| formula | space group | case | functional | remark | result | experiment |
|---|---|---|---|---|---|---|
| LaOs3Si2 | P6/mmm | - | PW91 | doubtful | mean density of states in a window of roughly ±0.2 eV centred on EF 0.880 states/eV per atom | - |
| NaPb3 | Pm-3m | - | DFT (LDA) | doubtful: the k-mesh, or the interpolation on it, may be too coarse | mean density of states in a window of roughly ±0.2 eV centred on EF 0.500 states/eV per atom | - |
| Fe3Ni5 | Pmm2 | - | PW91 | - | mean density of states in a window of roughly ±0.2 eV centred on EF 0.991 states/eV per atom; degree of spin polarisation around EF -64.19 %; maximum atom-resolved spin moment 2.696 μB | - |
| Heusler Cu2CoSn | - | 2 GPa | LDA (VWN) | - | mean density of states in a window of roughly ±0.2 eV centred on EF 0.819 states/eV per atom; average electron speed at the Fermi level 3.830 10⁵ m/s; degree of spin polarisation around EF -37.94 %; maximum atom-resolved spin moment 0.698 μB | - |
| Ge2InGaTe5 | P3m1 | - | DFT (LDA) | doubtful: the k-mesh, or the interpolation on it, may be too coarse | mean density of states in a window of roughly ±0.2 eV centred on EF 0.363 states/eV per atom | - |
| AlB2-type YB2 | P6/mmm | - | WC | - | mean density of states in a window of roughly ±0.2 eV centred on EF 0.329 states/eV per atom; average electron speed at the Fermi level 6.011 10⁵ m/s | - |
| SnSeTe | P63mc | - | DFT (LDA) | - | mean density of states in a window of roughly ±0.2 eV centred on EF 0.624 states/eV per atom | - |
| B1 zirconium nitride | - | - | DFT-r2SCAN | - | mean density of states in a window of roughly ±0.2 eV centred on EF 0.323 states/eV per atom; average electron speed at the Fermi level 10.50 10⁵ m/s; polycrystalline shear modulus in the Voigt-Reuss-Hill approximation 156.2 GPa; Young's modulus E in the Hill approximation 391.6 GPa; elastic modulus C11 557.9 GPa; elastic modulus C12 117.9 GPa | shear modulus 157 GPa (cubic rocksalt), Young's modulus 510 GPa (fcc), C11 471 GPa (rock salt), C12 88 GPa (295 K, neutron scattering) |
| ordered Ta0.5Nb0.5As0.5P0.5 | Imm2 | - | DFT-PBE | doubtful: the k-mesh, or the interpolation on it, may be too coarse | mean density of states in a window of roughly ±0.2 eV centred on EF 0.149 states/eV per atom | - |
| IrAg3 | Pmm2 | using the CoAg3 cell parameters | DFT-PBEsol | - | mean density of states in a window of roughly ±0.2 eV centred on EF 0.728 states/eV per atom | - |
| vanadium disilicide | I4/mmm | - | DFT-PBEsol | - | mean density of states in a window of roughly ±0.2 eV centred on EF 0.410 states/eV per atom; average electron speed at the Fermi level 4.970 10⁵ m/s | - |
| C15 ZrZn2 | Fd-3m | 7.5 GPa | DFT-PBE | - | mean density of states in a window of roughly ±0.2 eV centred on EF 1.222 states/eV per atom | - |
| In2Al2O3S3 | R3 | - | DFT-r2SCAN | - | mean density of states in a window of roughly ±0.2 eV centred on EF 0.127 states/eV per atom | - |
| Th2SbN2 | I4/mmm | (001)-plane biaxial strain: -3% | r2SCAN+SOC | - | mean density of states in a window of roughly ±0.2 eV centred on EF 0.177 states/eV per atom; E(ε) − E(0) 26.15 meV/atom; direction-averaged in-plane stress σip (positive for tension) -6.355 GPa | - |
| D022 vanadium trialuminide | - | - | DFT-PBE | doubtful | mean density of states in a window of roughly ±0.2 eV centred on EF 0.209 states/eV per atom | - |
| W3Ag | Cmmm | - | WC | - | mean density of states in a window of roughly ±0.2 eV centred on EF 0.607 states/eV per atom; average electron speed at the Fermi level 5.441 10⁵ m/s | - |
| CuGe3Te4 | Cmmm | -0.8% uniaxial strain along [001] | DFT (LDA) | - | mean density of states in a window of roughly ±0.2 eV centred on EF 0.370 states/eV per atom; E(ε) − E(0) 0.432 meV/atom; uniaxial stress (tension positive) -0.672 GPa | - |
| hexagonal close-packed ruthenium | - | (10-10)-plane biaxial strain: -1.5% | DFT (LDA) | - | mean density of states in a window of roughly ±0.2 eV centred on EF 0.741 states/eV per atom; average electron speed at the Fermi level 6.942 10⁵ m/s; E(ε) − E(0) 15.95 meV/atom; direction-averaged in-plane stress σip (positive for tension) -12.50 GPa | - |
| TiTa2Nb2N5 | R-3m | - | DFT-PBEsol | - | mean density of states in a window of roughly ±0.2 eV centred on EF 0.447 states/eV per atom | - |
| AlBAs2 | P-3m1 | - | r2SCAN+rVV10 | - | mean density of states in a window of roughly ±0.2 eV centred on EF 0.288 states/eV per atom | - |
| ThCr2Si2-type KNi2Se2 | - | - | DFT-r2SCAN | - | mean density of states in a window of roughly ±0.2 eV centred on EF 1.101 states/eV per atom | - |
| IrNiSi2 | Pmn21 | +2.25% shear strain between [100] and [001] | MS2 | - | mean density of states in a window of roughly ±0.2 eV centred on EF 0.161 states/eV per atom | - |
| ordered NbAs0.25P0.75 | Pmm2 | - | DFT-PBE | doubtful | mean density of states in a window of roughly ±0.2 eV centred on EF 0.131 states/eV per atom | - |
| TiMo2Si6 | C222 | - | DFT (LDA) | - | mean density of states in a window of roughly ±0.2 eV centred on EF 0.387 states/eV per atom | - |
| TaMoW2 | Pmmm | - | WC | - | mean density of states in a window of roughly ±0.2 eV centred on EF 0.413 states/eV per atom; average electron speed at the Fermi level 7.506 10⁵ m/s | - |
| Pb | Fm-3m | - | optB86b-vdW | doubtful | mean density of states in a window of roughly ±0.2 eV centred on EF 0.506 states/eV per atom | - |
| SrNi2Ag3 | P6/mmm | (0001)-plane biaxial strain: -1% | DFT-PBEsol | doubtful | mean density of states in a window of roughly ±0.2 eV centred on EF 0.542 states/eV per atom | - |
| Ni6SiS2 | I4mm | - | DFT-PBE | - | mean density of states in a window of roughly ±0.2 eV centred on EF 0.566 states/eV per atom | - |
| YCuAs2 | P4/nmm | - | revTPSS | - | mean density of states in a window of roughly ±0.2 eV centred on EF 0.235 states/eV per atom | - |
| ordered Hf0.25Ti0.75Si | Pmmm | - | vdW-DF2 | - | mean density of states in a window of roughly ±0.2 eV centred on EF 0.556 states/eV per atom | - |
| sodium antimonide | Pmm2 | using the Ag3Sb cell parameters | DFT-PBEsol | doubtful | mean density of states in a window of roughly ±0.2 eV centred on EF 0.258 states/eV per atom | - |
| rock-salt niobium carbide | - | - | DFT (LDA) | - | mean density of states in a window of roughly ±0.2 eV centred on EF 0.360 states/eV per atom; average electron speed at the Fermi level 8.191 10⁵ m/s; Drude ħω_p (rms average over x, y and z) 7.562 eV; ⟨ρλ⟩ (orientational average) 7.062 10⁻¹⁶ Ω m² | - |